First-principles data

Mg2YCSb in P4/mmm | PBEsol | incompressibility 82 GPa
PbSiC2 in R3m | PBE | volume 14.4 Å^3/atom
grattarolaite (Fe3PO7) in R3m | LDA+U (remark: not the ground state; doubtful) | average electron effective mass 2.52 m_0
Ge5S2Se3 in Immm, 2 GPa | PBE | volume 21.2 Å^3/atom
BaCaCu2O4 in Amm2 | WC | computed band-gap energy 0.00 eV
ilmenite-type MgTiO3 | r2SCAN | volume 10.2 Å^3/atom; vs experiment: volume = 10.25 Å³/atom (diffraction)
Al5Ga3N8 in P-4, -2.4% biaxial strain in the (100) plane | PBE | elastic strain energy 11.38 meV/atom | average in-plane stress (σxx + σyy)/2 (tensile > 0) -7.029 GPa
Sn2S3Se in P3m1 | LDA | directionally averaged hole effective mass (harmonic mean) 0.592 m_0